Computed values

ferroelectric LiNbO3 [R3c] by PBEsol → theoretical energy band gap 3.47 eV; vs measured: optical gap = 3.85 eV (optical absorption)
β-Ga2O3 [C2/m], (100) surface, 6.0 Å film by RPBE → ionization potential (IP) 7.04 eV
NbSbO5 [Cmc2_1] by SevenNet-0 (machine-learned potential) → compression modulus 94 GPa
Cs [Im-3m] by PBEsol → compression modulus 2 GPa; vs measured: bulk modulus = 2.1 GPa (bcc)